compound; symmetry; case; functional; result; observed
NiMn; #166; -1.5% (0001) biaxial strain; LDA; "lattice constant a 2.364 angstrom; unit-cell parameter c 12.14 angstrom; mass density 9.635 g cm⁻³; mean nearest-neighbour (NN) spacing 2.364 angstrom; minimum first-shell distance around Mn 2.364 angstrom; longest Mn bond length in the first coordination shell 2.441 angstrom"; -
Zn₃InAlO₆; #160; -1% (0001) biaxial strain; PBE; "lattice constant a 3.262 angstrom; unit-cell parameter c 42.24 angstrom; mass density 5.554 g cm⁻³; mean nearest-neighbour (NN) spacing 1.975 angstrom; minimum first-shell distance around O 1.883 angstrom; longest O bond length in the first coordination shell 2.197 angstrom"; -
CaNiV₂O₇; #59; -; PBE+U; "lattice constant a 5.157 angstrom; length of lattice vector b 10.87 angstrom; unit-cell parameter c 5.144 angstrom"; -
chalcopyrite CuInS₂; -; -; PBE; "lattice constant a 5.580 angstrom; unit-cell parameter c 11.24 angstrom; mass density 4.603 g cm⁻³; mean nearest-neighbour (NN) spacing 2.380 angstrom; minimum first-shell distance around Cu 2.335 angstrom; longest Cu bond length in the first coordination shell 2.335 angstrom"; a = 5.528, c = 11.08 Å (chalcopyrite, 298 K), density 4.78 g/cm³ (roquesite, calculated from cell, X-ray cell)
CdAl₂Se₂Te₂; #5; +1.5% (001) biaxial strain; PBEsol; "lattice constant a 8.427 angstrom; length of lattice vector b 11.32 angstrom; unit-cell parameter c 5.937 angstrom; mass density 4.719 g cm⁻³; mean nearest-neighbour (NN) spacing 2.522 angstrom; minimum first-shell distance around Al 2.423 angstrom"; -
Zr₄Mn₂In₅; #10; -; PBE; "lattice constant a 7.580 angstrom; length of lattice vector b 3.361 angstrom; unit-cell parameter c 9.126 angstrom; β (conventional cell) 95.10 deg"; -
AgAl₃; #12; -0.8% (001) biaxial strain; PBEsol; "lattice constant a 18.37 angstrom; length of lattice vector b 2.898 angstrom; unit-cell parameter c 4.881 angstrom; mass density 4.855 g cm⁻³; mean nearest-neighbour (NN) spacing 2.755 angstrom; minimum first-shell distance around Al 2.746 angstrom"; -
CuSbS₂O₈; #6; -; PBEsol; "lattice constant a 4.755 angstrom; length of lattice vector b 6.650 angstrom; unit-cell parameter c 4.947 angstrom; mass density 4.055 g cm⁻³; mean nearest-neighbour (NN) spacing 1.578 angstrom; β (conventional cell) 98.82 deg"; -
Mo₆InAs; #200; -; PBE; "lattice constant a 5.039 angstrom; mass density 9.933 g cm⁻³; mean nearest-neighbour (NN) spacing 2.548 angstrom"; -
LaMnSi; P4/nmm; no spin; PBEsol; "lattice constant a 4.155 angstrom; unit-cell parameter c 6.783 angstrom; mass density 6.295 g cm⁻³; mean nearest-neighbour (NN) spacing 2.553 angstrom"; LaMnSi (P4/nmm): a = 4.181 Å
MgCrPBr; Pmm2; -; PBEsol; "lattice constant a 3.823 angstrom; length of lattice vector b 4.390 angstrom; unit-cell parameter c 5.806 angstrom; mass density 3.189 g cm⁻³; mean nearest-neighbour (NN) spacing 2.438 angstrom; minimum first-shell distance around Mg 2.456 angstrom"; -
W₅Mo₃; #3; at 12 gigapascals; r2SCAN; "lattice constant a 2.705 angstrom; length of lattice vector b 8.861 angstrom; unit-cell parameter c 5.184 angstrom; mass density 16.38 g cm⁻³; mean nearest-neighbour (NN) spacing 2.704 angstrom; minimum first-shell distance around Mo 2.703 angstrom"; -
SmCrGe; #62; -; PBE; "lattice constant a 7.232 angstrom; length of lattice vector b 4.166 angstrom; unit-cell parameter c 8.392 angstrom"; -
AuCu₃Sn₄; #10; +3% [100] uniaxial strain; PBEsol; "lattice constant a 5.290 angstrom; length of lattice vector b 4.183 angstrom; unit-cell parameter c 7.104 angstrom; mass density 9.110 g cm⁻³; mean nearest-neighbour (NN) spacing 2.654 angstrom; minimum first-shell distance around Au 2.645 angstrom"; -
hexagonal WO₃; #191; -; PBEsol; "lattice constant a 7.407 angstrom; unit-cell parameter c 3.808 angstrom; mass density 6.382 g cm⁻³; mean nearest-neighbour (NN) spacing 1.906 angstrom; minimum first-shell distance around W 1.904 angstrom; longest W bond length in the first coordination shell 1.907 angstrom"; "a = 7.298, c = 3.899 Å (powder, diffraction); WO3 (P21/c): density 7.16 g/cm³ (crystalline, approximate)"
Tm₂Fe₃Al₉; #63; -; PBE; "lattice constant a 12.67 angstrom; length of lattice vector b 7.494 angstrom; unit-cell parameter c 9.349 angstrom"; -
Sr₃CuFe₂O₆; #123; -1.6% (001) biaxial strain; PBEsol; "lattice constant a 3.793 angstrom; unit-cell parameter c 10.53 angstrom; mass density 5.856 g cm⁻³; mean nearest-neighbour (NN) spacing 2.060 angstrom; minimum first-shell distance around O 1.896 angstrom; longest O bond length in the first coordination shell 1.897 angstrom"; -
CrB2C2; Pnnm; -; PBE; "lattice constant a 4.731 angstrom; length of lattice vector b 6.179 angstrom; unit-cell parameter c 2.738 angstrom"; -
rock salt PbTe; #225; -; PBE; "lattice constant a 6.563 angstrom; mass density 7.868 g cm⁻³; mean nearest-neighbour (NN) spacing 3.281 angstrom; minimum first-shell distance around Te 3.281 angstrom; longest Te bond length in the first coordination shell 3.281 angstrom"; a = 6.461 Å (rock-salt, single crystal, stoichiometric), density 8.15 g/cm³ (altaite, natural mineral)
W₂MoO₉; #65; -0.75% [010] uniaxial strain; PBE; "lattice constant a 7.472 angstrom; length of lattice vector b 12.79 angstrom; unit-cell parameter c 3.831 angstrom; mass density 5.510 g cm⁻³; mean nearest-neighbour (NN) spacing 1.912 angstrom; minimum first-shell distance around O 1.904 angstrom"; -
defect chalcopyrite CdAl₂Se₄; -; +0.8% (001) biaxial strain; PBEsol; "lattice constant a 5.789 angstrom; unit-cell parameter c 10.63 angstrom; mass density 4.494 g cm⁻³; mean nearest-neighbour (NN) spacing 2.441 angstrom; minimum first-shell distance around Se 2.407 angstrom; longest Se bond length in the first coordination shell 2.646 angstrom"; "unstrained CdAl2Se4 (defect chalcopyrite, I-4): density 4.54 g/cm³; unstrained CdAl2Se4 (tetragonal, chalcopyrite type, I-4): a = 5.735 Å"
SiGe; #8; -1.2% [010] uniaxial strain; PBEsol; "lattice constant a 20.42 angstrom; length of lattice vector b 3.885 angstrom; unit-cell parameter c 5.579 angstrom; mass density 3.926 g cm⁻³; mean nearest-neighbour (NN) spacing 2.379 angstrom; minimum first-shell distance around Ge 2.393 angstrom"; -
CaAl₂SnO₆; #155; at 7.5 gigapascals; PBEsol; "lattice constant a 5.154 angstrom; unit-cell parameter c 12.54 angstrom; mass density 5.330 g cm⁻³; mean nearest-neighbour (NN) spacing 1.915 angstrom; avg. NN distance at the Ca site (12 neighbors) 2.602 angstrom"; -
Mg7ZnO8; P2/m; at 3 GPa; PBE; "lattice constant a 5.182 angstrom; length of lattice vector b 2.994 angstrom; unit-cell parameter c 9.924 angstrom; mass density 3.981 g cm⁻³; mean nearest-neighbour (NN) spacing 2.107 angstrom; minimum first-shell distance around Mg 2.096 angstrom"; -